Computed values

Formula & Symmetry & Case & Theory & Remark & Result & experiment \\
\hline
Zr3Ti3In2C2 & P-4m2 & - & r2SCAN & - & theoretical bandgap energy 0.00 eV & - \\
GeSi$_{8}$C & Imm2 & sheared by +1.12% between the [010] and [100] axes & LDA & - & strain energy E$_{s}$ 0.349 meV/atom; shear stress component 0.576 GPa & - \\
ZrSn$_{3}$S$_{8}$ & - & 2D slab & r2SCAN & - & average electron effective mass 0.37 m0 & - \\
Co8SiGe3 & P-6m2 & at 5 GPa & PET-OMAD-S (machine-learned potential) & - & V/N 10.6 Å3/atom & - \\
YScSi2O7 & C2 & +3% biaxial strain in the (010) plane, other dimensions held & PBE & - & strain energy E$_{s}$ 23.06 meV/atom; average in-plane stress (tensile positive) 9.365 GPa & - \\
Zr$_{2}$Nb$_{4}$C$_{3}$ & P-3m1 & - & PBE & - & mean density of states in a window of roughly ±0.2 eV centred on E$_{F}$ 0.620 states/eV per atom & - \\
LiCrS$_{2}$ & C2/m & - & PBEsol & - & V/N 14.9 Å3/atom & LiCrS2 (P-3m1): volume = 15.57 Å³/atom (diffraction) \\
NbTaN$_{2}$ & P-6m2 & - & PBEsol & doubtful: it includes the strain energy of another functional's geometry & E$_{form}$ -1.34 eV per atom & - \\
Mo3TiS8 & P-6m2 & - & rev-vdW-DF2 & - & E$_{form}$ -1.10 eV per atom & - \\
Mo$_{2}$Se$_{3}$Te & P3m1 & -1% isotropic strain within the (0001) plane & PBE0@PBE & - & theoretical bandgap energy 1.67 eV & Mo2Se3Te (alloy, P63/mmc): optical gap = 1.42 eV (1 layer, photoluminescence peak) \\
Zn$_{4}$Te$_{3}$S & P-43m & -2.4% isotropic strain within the (001) plane & rSCAN & - & average electron effective mass 0.26 m0 & - \\
ZrTiS$_{2}$Se$_{2}$ & P-3m1 & - & PBE+D3(BJ) & - & E$_{form}$ -1.40 eV per atom & - \\
KLaC$_{2}$O$_{6}$ & Cm & +3% isotropic strain within the (001) plane & PBEsol & - & lattice parameter a 6.557 Å; lattice parameter b 5.336 Å; c-axis length 8.157 Å; ρ$_{calc}$ 3.583 g/cc; average nearest-neighbor distance ⟨d$_{NN}$⟩ 1.544 Å; minimum distance from C to its nearest neighbors 1.249 Å & - \\
Zr$_{2}$Se$_{3}$S & Cm & +0.5% isotropic strain within the (100) plane & GFN1-xTB (tight binding) & doubtful: it relaxed to a cell whose proportions differ from the given one's by over 8% & theoretical bandgap energy 0.09 eV & - \\
CsCl-type RuTi & - & - & r2SCAN & - & E$_{form}$ -0.85 eV per atom & formation enthalpy = -154 kJ/mol (calorimetry) \\
AsNbO$_{4}$ & Pnna & - & PBE & doubtful & reciprocal of the direction-averaged inverse hole effective mass 3.404 m0 & - \\